Computed values

1. AlGaO<sub>3</sub> (R3c): r2SCAN mean atomic volume 9.0 Å³ per atom
2. OsLi<sub>2</sub>O<sub>5</sub> (I4mm): r2SCAN+rVV10 mean atomic volume 12.8 Å³ per atom
3. Os<sub>3</sub>LuB<sub>2</sub> (P6/mmm): r2SCAN mean atomic volume 13.1 Å³ per atom [observed: volume 13.16 Å³/atom (diffraction)]
4. PdMgLiSb (F-43m): r2SCAN+rVV10 mean atomic volume 17.5 Å³ per atom
5. MoNa<sub>3</sub>O<sub>4</sub>Br (P4/nmm): r2SCAN+U mean atomic volume 17.1 Å³ per atom
6. Pb<sub>2</sub>Pd<sub>2</sub>As (Cmc2<sub>1</sub>): r2SCAN+rVV10 mean atomic volume 21.6 Å³ per atom
7. YCuSe2 (C2/m): r2SCAN mean atomic volume 23.2 Å³ per atom
8. caesium tantalate (CsTaO<sub>3</sub>) (Pbcm): r2SCAN mean atomic volume 20.9 Å³ per atom
9. halite (table salt): r2SCAN mean atomic volume 22.0 Å³ per atom [observed: volume 21.99 Å³/atom (293 K, diffraction)]
10. PaSmO<sub>4</sub> (P4/mmm): r2SCAN mean atomic volume 13.3 Å³ per atom
11. Zn<sub>3</sub>Co<sub>4</sub>Ge<sub>3</sub> (C222): r2SCAN mean atomic volume 13.5 Å³ per atom
12. Tb5Ni2Te2 (Cmcm), no spin: r2SCAN mean atomic volume 25.0 Å³ per atom